Simulation summary

- Ti2Ir2PtZn (space group C2/m), (001) surface: GGA-PBEsol surface energy γ 2.38 J/m2
- BeGeN₂ (space group Pmc2₁, #26): HSE06 hybrid DFT theoretical minimum direct band gap 4.81 eV, theoretical band gap in the presence of spin-orbit coupling 4.81 eV [observed: band gap = 4.9 eV (powder, diffuse reflectance)]